{"compound": "trigonal Mg₂Ga₂S₅", "space_group": "P3̄m1", "method": "r²SCAN+D3(BJ)", "E_f [eV per atom]": -1.28}
{"compound": "K3BiAs6Se12", "space_group": "P-3", "method": "GGA-PBEsol", "E_f [eV per atom]": -0.41}
{"compound": "triclinic C₇H₆BrN₃O₄S₂", "space_group": "P1", "method": "rVV10", "remark": "doubtful: the cell isn't fully relaxed", "E_f [eV per atom]": -0.33}
{"compound": "hexagonal ReRu₃", "space_group": "P6₃/mmc", "method": "MS1", "E_f [eV per atom]": -0.10}
{"compound": "Li2BaSnO4", "space_group": "I-42m", "method": "PBEsol+D3(BJ)", "E_f [eV per atom]": -2.30}
{"compound": "Rb3RhClF5", "space_group": "Cm", "method": "PET-MAD-S 1.6 (machine-learned potential)", "E_f [eV per atom]": -2.45}
{"compound": "MnAuLi", "space_group": "I4mm", "method": "GGA-PBEsol", "E_f [eV per atom]": -0.02}
{"compound": "GaAl6P4As3", "space_group": "R3m", "method": "BEEF-vdW", "remark": "doubtful: it includes the strain energy of another functional's geometry", "E_f [eV per atom]": -0.54}
{"compound": "orthorhombic Pt₃Cu₃Al₂", "space_group": "Pmmm", "method": "GGA-PBEsol", "E_f [eV per atom]": -0.59}
{"compound": "hexagonal TiTaAl", "space_group": "P6₃/mmc", "method": "mBEEF", "E_f [eV per atom]": -0.32}
{"compound": "monoclinic Ta₂HgBr₆", "space_group": "C2/m", "method": "r²SCAN+rVV10", "remark": "doubtful: it includes the strain energy of another functional's geometry", "E_f [eV per atom]": -0.96}
{"compound": "rhombohedral ordered In₀.₇₅Al₀.₂₅P", "space_group": "R3̄m", "method": "r²SCAN", "E_f [eV per atom]": -0.14}
{"compound": "rhombohedral CuSnBi", "space_group": "R3̄m", "method": "rVV10", "E_f [eV per atom]": 0.08}
{"compound": "orthorhombic TiSTe", "space_group": "I2₁2₁2₁", "method": "AM05", "remark": "doubtful: it includes the strain energy of another functional's geometry", "E_f [eV per atom]": -0.62}
{"compound": "ilmenite-type CdTiO₃", "experiment": "formation enthalpy -1231 kJ/mol (298 K, Barin's thermochemical tables)", "method": "LDA", "remark": "doubtful: it includes the strain energy of another functional's geometry", "E_f [eV per atom]": -2.56}
{"compound": "trigonal Cd₅MgSSe₅", "space_group": "P3m1", "method": "PET-MAD-S 1.6 (machine-learned potential)", "E_f [eV per atom]": -0.90}
{"compound": "rhombohedral Zr₃Fe₈Zn", "space_group": "R3m", "system": "ferromagnetically ordered", "method": "r²SCAN", "remark": "doubtful: it includes the strain energy of another functional's geometry", "E_f [eV per atom]": -0.10}
{"compound": "trigonal Au₂In₂Sn", "space_group": "P3̄m1", "method": "GGA-PBEsol", "E_f [eV per atom]": -0.16}
{"compound": "WTi2Si3", "space_group": "Amm2", "method": "r²SCAN", "E_f [eV per atom]": -0.34}
{"compound": "trigonal ordered Zr₀.₅Hf₀.₅N", "space_group": "P3m1", "method": "r²SCAN", "E_f [eV per atom]": -2.00}
{"compound": "Pt3Ni5", "space_group": "I-4m2", "method": "MACE-MPA-0 (machine-learned potential)", "E_f [eV per atom]": -0.07}
{"compound": "tetragonal LaNiSb₂", "space_group": "P4/nmm", "method": "rMS-RPBEl", "E_f [eV per atom]": -0.81}
{"compound": "hexagonal NbRh₃", "space_group": "P6₃/mmc", "method": "MACE-MPA-0 (machine-learned potential)", "E_f [eV per atom]": -0.51}
{"compound": "NbNi2Al3", "space_group": "P4/mmm", "method": "PET-OMat-S (machine-learned potential)", "E_f [eV per atom]": -0.56}